Calculated properties

HSEsol run on Zr6AlGa2N3 [C2/m, #12] finished: volume = 15.7 Å³/atom
PBEsol run on Hf4C3Ge [P63/mmc], neutral Hf vacancy (3-fold site), 48-atom cell finished: density of states within about 0.4 eV of the Fermi level = 0.217 states/eV per atom
HSE06 run on Pb5CdS6 [C2/m, #12], (010)-oriented surface, 18.5 Å thin film finished: calculated smallest direct gap = 1.218 eV
PBEsol run on Mg3Ga [Pm-3m, #221], (111)-oriented surface, 10.0 Å thin film finished: work function = 3.85 eV
r2SCAN run on bismuth cuprate (Bi2CuO4) [I4/mmm, #139], (100)-oriented surface, 5.9 Å thin film finished: mean distance to the nearest neighbour = 2.087 Å, distance between the film's outermost nuclei = 3.830 Å, shortest distance between two atoms = 1.827 Å
HSE06 run on RuTlOCl4 [C2/m], sheet, 2 layers finished: density of states within about 0.2 eV of the Fermi level = 0.335 states/eV per atom
HSEsol run on ferroelectric orthorhombic zirconium(IV) oxide, (110)-oriented surface, 10.9 Å thin film finished: ionization potential = 6.65 eV
r2SCAN run on tungsten dinitride (WN2) [Fd-3m, #227], vanadium substitutional on W, 25% V doping finished: calculated gap between filled and empty levels = 0.000 eV
N12-SX run on Lu2SiO5 [P21/c], Sn substituting for Si, 1 in 4 finished: calculated widest gap near the Fermi level = 4.463 eV, calculated gap between filled and empty levels = 4.463 eV [experiment: undoped Lu2SiO5 (C2/c): optical gap = 6.6 eV (8 K)]
PBEsol run on MgY2Ag [P4/mmm, #123], (110)-oriented surface, 10.4 Å thin film finished: work function = 3.61 eV
MS1 run on K2SCl4Br2 [I4/m, #87], (101)-oriented surface, 5.7 Å thin film finished: ionization potential = 6.45 eV
PBEsol run on Ca2Zn2In [P4/mbm, #127], Sn substitutional on In, substitution level 1/6 finished: density of states within about 0.4 eV of the Fermi level = 0.586 states/eV per atom
rev-vdW-DF2 run on CdSnAsP [I212121, #24] finished: density of states within about 0.4 eV of the Fermi level = 0.116 states/eV per atom
LDA run on PdSe6I2 [P-1, #2] finished: calculated smallest direct gap = 0.685 eV
r2SCAN+D3(BJ)-ATM run on Zr4AgZn [P4/mmm, #123], (110)-oriented surface, 4.6 Å thin film finished: work function = 3.99 eV
r2SCAN run on Y3CuSiS7 [P63, #173], Se substitutional on S (site 1 of 3), substitution level 1/28 finished: substitution energy = 0.51 eV
HSEsol run on Cu2Zn3 [Fdd2], (100) surface, 4.3 Å film finished: calculated band gap = 0.00 eV
HISS run on Cs2Se [Fdd2] finished: calculated smallest direct gap = 3.433 eV
r2SCAN run on CdZn5Se6 [C222, #21], Ga substitutional on Zn (site 1 of 3), substitution level 1/10 (remark: doubtful) finished: substitution energy = 1.47 eV
WC run on polonium (Po) [Pm-3m, #221] finished: density of states within about 0.4 eV of the Fermi level = 0.581 states/eV per atom, shear modulus (Hill average) = 11.71 GPa, Young's modulus (Hill average) = 32.69 GPa, elastic constant C11 = 115.8 GPa, elastic constant C12 = 20.87 GPa, elastic constant C44 = 2.00 GPa
LDA run on Mg3Hf2 [R-3m, #166], (11-20)-oriented surface, 9.5 Å thin film finished: density of states within about 0.2 eV of the Fermi level = 0.779 states/eV per atom
r2SCAN run on ScTiNi4AlGa [Imm2, #44] finished: volume = 13.7 Å³/atom
HSE06 run on Sr2PdSn3 [Fmmm, #69], Li substitutional on Pd, substitution level 1/4 finished: density of states within about 0.4 eV of the Fermi level = 0.347 states/eV per atom
r2SCAN+D3(BJ) run on Mo3VS6Se2 [P3m1, #156], neutral antisite S on the Se sublattice (site 1 of 2), cell size N_atoms = 36 finished: density of states within about 0.4 eV of the Fermi level = 0.124 states/eV per atom, spin polarisation near the Fermi level = -41.21 %, net spin moment of the cell = 2.829 μB, largest spin moment on one atom = 0.946 μB
HSE06 run on Hf3Si2 [P4/mbm], Lu substituting for Hf (4-fold site), 1 in 24 finished: density of states within about 0.4 eV of the Fermi level = 0.516 states/eV per atom
PBEsol run on Ti3W5O16 [P1, #1] finished: density of states within about 0.4 eV of the Fermi level = 0.415 states/eV per atom
optB88-vdW run on ordered Mg3In0.75Ga0.25 [P4/mmm, #123], Al substitutional on Mg (site 4 of 5), substitution level 1/48 finished: density of states within about 0.4 eV of the Fermi level = 0.355 states/eV per atom
MACE-MPA-0 (machine-learned potential) run on copper(II) niobate (CuNb2O6) [P-1, #2], (100)-oriented surface, 10.9 Å thin film (remark: not the ground state) finished: surface energy = 0.62 J/m2
r2SCAN+SOC run on SrCuO2 [Cmcm, #63] finished: density of states within about 0.4 eV of the Fermi level = 0.177 states/eV per atom
PBEsol run on MgRhIn2 [Cmcm], (001) surface, 12.6 Å film finished: calculated band gap = 0.00 eV
r2SCAN run on zinc metagermanate ilmenite, (10-11)-oriented surface, 16.5 Å thin film finished: surface energy = 1.56 J/m2
rMS-RPBEl run on W2Mo3S5Se5 [Cm], neutral Se-on-Mo antisite (next to 1 S and 5 Se), 30-atom cell, from the pure elements (remark: doubtful: it includes the strain energy of another functional's geometry) finished: formation energy = 5.69 eV